| Compound | Symmetry | Functional | Remark | Result | measured |
|---|---|---|---|---|---|
| BaI₃Sr | Cmc2₁, no. 36 | r2SCAN+rVV10 | - | V/N 41.8 A^3/atom | - |
| LiSrNbS4 | I-4 | r²SCAN | - | calculated smallest valence-to-conduction band separation at the same k-point 1.77 eV | - |
| Cu4O5 | C2/c | r²SCAN | - | ΔH_f -0.61 eV per atom | - |
| Ba2HfSe4 | Cmce | HSE | - | calculated smallest valence-to-conduction band separation at the same k-point 1.35 eV | - |
| Ge₂Mn₂Rh | Pmma, no. 51 | r²SCAN | - | V/N 15.5 A^3/atom | - |
| B₂Be₂Mn | Immm, no. 71 | r²SCAN | - | V/N 8.0 A^3/atom | - |
| Fe₂Na₃O₆Tl | C2/m, no. 12 | r2SCAN+U | - | ΔH_f -1.59 eV per atom | - |
| LiMnN₂ | I4̄2d, no. 122 | r²SCAN | - | ΔH_f -0.41 eV per atom | - |
| Ir₂O₉Sr₃ | Cm, no. 8 | r²SCAN | - | net spin moment 0.00 Bohr magnetons per atom | - |
| Br₃ClZr₂ | Pm, no. 6 | HSE | - | calculated smallest valence-to-conduction band separation at the same k-point 1.22 eV | - |
| ScSiTe₃ | R3̄, no. 148 | r2SCAN+rVV10 | - | mass per unit volume 4.96 g/cm^3; energy relative to competing phases -47 meV/atom; cohesive energy per atom 4.11 eV per atom | - |
| ClFe₂N | Pna2₁, no. 33 | r2SCAN+rVV10 | - | ΔH_f -0.34 eV per atom | - |
| Ni₂ScTi | Fm3̄m, no. 225 | r²SCAN | - | mass per unit volume 6.05 g/cm^3; energy relative to competing phases 83 meV/atom; cohesive energy per atom 4.87 eV per atom; total density of states (TDOS) at E_F 0.92 per eV per atom | - |
| CrO₆OsSr₂ | Pmma, no. 51 | r2SCAN+U | - | mass per unit volume 7.15 g/cm^3; energy relative to competing phases 28 meV/atom | - |
| Cl₄Na₂Ti | Pbam, no. 55 | r²SCAN | the magnetic order is undecided | maximum magnetic moment on an individual atom 1.55 Bohr magnetons; saturation magnetization 0.15 T; E(lowest non-FM order) − E(FM) 0.0 meV per magnetic atom | - |
| Cl₃CsPb | R3̄, no. 148 | r2SCAN+rVV10 | - | V/N 37.5 A^3/atom | Cl3CsPb (Pm-3m): volume 35.22 Å³/atom (diffraction) |